Simulation summary

Compound & Space group & System & Theory & Remark & Result & experimental value \\
\hline
Cr2 Ta3 & I4/mmm & +2.4% equibiaxial strain in (001) & BEEF-vdW & - & D(E) averaged from about 0.2 eV below to about 0.2 eV above EF 1.191 states/eV per atom; strain-induced change in total energy 17.76 meV atom⁻¹; avg. in-plane stress (+ = tension) 7.542 GPa & - \\
Al1 Rb1 S2 & C2/c & - & r²SCAN+D3(BJ) & doubtful: it includes the strain energy of another functional's geometry & ΔHf -1.6 eV/atom & - \\
Hf1 Pt2 Se3 Te3 & P3m1 & - & HSE06+D3(BJ) & - & D(E) averaged from about 0.2 eV below to about 0.2 eV above EF 0.144 states/eV per atom & - \\
Pt1 Sr3 & P6322 & - & r²SCAN+rVV10 & - & mean atomic volume 42 Å³/atom & - \\
Fe2 Ni2 Pt3 & C2/m & - & PBEsol+DMFT & - & largest long-lived d-shell local moment in the paramagnetic state 2.496 μ_B; largest instantaneous d-shell magnetic moment 2.761 μ_B & - \\
FeNiAl2 & P4/mmm & - & GAM & - & mean atomic volume 12 Å³/atom & - \\
As4 Sn3 & P-43m & P = 2 GPa & MS2 & - & hole effective mass (harmonic mean over directions) 0.342 m₀ & - \\
HfPd4Al3 & R-3m & - & PBEsol & - & calculated band gap 0.0 eV & - \\
Hf2 Ni1 Sb1 Ti4 & Pm & -1.6% equibiaxial strain in (100) & HSE12s & - & calculated band gap 0.0 eV & - \\
Hf2 Sn1 Te6 & C2/m & - & rVV10 & - & lowest optical-branch frequency at the BZ center (negative for an imaginary mode) 30.07 cm-1 & - \\
Fe1 Mn1 Pd1 Pt1 & I-4m2 & - & PBEsol & - & total magnetic moment per atom 0.1 μB/atom & - \\
Ba1 Pb2 Se1 Te2 & Immm & - & LDA & doubtful: it includes the strain energy of another functional's geometry & ΔHf -0.8 eV/atom & - \\
Cd3 K1 Li1 O4 & Cm & - & MACE-MPA-0+D3(BJ) (machine-learned potential) & - & G_VRH 24.81 GPa; modulus of elasticity (Hill average) 66.15 GPa; ν (Hill average) 0.333; polycrystalline longitudinal sound velocity 4.291 km/s; vt (polycrystal) 2.147 km/s; ΘD (elastic) 288.6 K & - \\
Ag1 Fe1 O6 Ta1 & P312 & at the lattice parameters of TaRuAgO6 & r2SCAN & - & avg. NN distance rNN 1.945 angstrom; average nearest-neighbor distance at the 6-coordinate Fe site 1.881 angstrom & - \\
Cr2 Ge1 Mn1 Se6 & R3 & - & MACE-MPA-0 (machine-learned potential) & - & G_VRH 27.50 GPa; modulus of elasticity (Hill average) 71.09 GPa; C11 98.34 GPa; C12 39.86 GPa; C13 40.98 GPa; C33 76.75 GPa & - \\
Ge2 Ni1 Sr1 & Cmcm & (010) plane strained biaxially by +2.4%, remaining dimensions unchanged & PBEsol & - & D(E) averaged from about 0.2 eV below to about 0.2 eV above EF 0.547 states/eV per atom; strain-induced change in total energy 10.59 meV atom⁻¹; avg. in-plane stress (+ = tension) 3.606 GPa & - \\
Al4 Ge1 Ru6 Si1 & C2/m & - & TM & - & D(E) averaged from about 0.4 eV below to about 0.4 eV above EF 0.567 states/eV per atom & - \\
Ba1 Cu1 La1 S3 & Cmcm & - & HSE06 & - & calculated band gap 2.3 eV & - \\
Cs1 K1 O4 Os1 & I-4 & - & BLYP & - & mean atomic volume 28 Å³/atom & - \\
Mo2 S2 Se1 Te1 & - & two-dimensional structure & GW (G0W0 from r²SCAN) & - & calculated minimum direct band gap 2.131 eV & - \\
Ga2 Mn7 O6 & C2/m & - & r2SCAN & - & total magnetic moment per atom 1.9 μB/atom & - \\
C4 F12 O5 Sb2 & C2/c & - & PET-MAD-S 1.6+D3(BJ) (machine-learned potential) & - & lowest optical-branch frequency at the BZ center (negative for an imaginary mode) 36.20 cm-1 & - \\
Al (aluminum) & - & +1.12% shear, axes [001] and [110] & mTASK & - & D(E) averaged from about 0.2 eV below to about 0.2 eV above EF 0.281 states/eV per atom; Fermi-surface average of vF 17.25 10⁵ m/s & - \\
Hg2 Mg1 Se1 Te3 Zn1 & Amm2 & - & r2SCAN & - & mean atomic volume 31 Å³/atom & - \\
NaBaCoH6 & F-43m & - & HSE06 & - & calculated band gap 4.4 eV & - \\
Cu2 Se3 Si1 & Cmc21 & - & revPBE0 & - & calculated band gap 2.4 eV & - \\
Ir3RuO8 & Immm & +1% uniaxial strain along [100] & r2SCAN & - & a-axis length 6.360 angstrom; cell parameter along the b axis 6.322 angstrom; c-axis length 6.322 angstrom; calculated density 10.53 g/cc; avg. NN distance rNN 1.953 angstrom; shortest Ru–neighbor distance in the first coordination shell 1.947 angstrom & - \\
Ba2 I1 K1 O6 & R-3 & +1.6% [11-20] uniaxial strain, lateral dimensions fixed & HSE06 & - & calculated minimum direct band gap 5.084 eV; strain-induced change in total energy 1.039 meV atom⁻¹; uniaxial stress σ (positive in tension) 1.613 GPa & - \\
α-strontium disilicide & - & - & r2SCAN & without LO-TO splitting & maximum zone-center phonon frequency (no LO-TO splitting) 410 cm-1 & - \\
BeO & Fm-3m & - & N12 & - & mean atomic volume 6 Å³/atom & BeO (P63mc): volume 6.90 Å³/atom (diffraction) \\
Mo2 S5 Te3 W2 & P3m1 & -1.6% axial strain in the [11-20] direction & r²SCAN+D3(BJ) & - & strain-induced change in total energy 3.331 meV atom⁻¹; uniaxial stress σ (positive in tension) -3.251 GPa & - \\
Nb2 Se6 Sr1 & P-31m & - & PBEsol+DMFT & - & calculated band gap 0.7 eV & - \\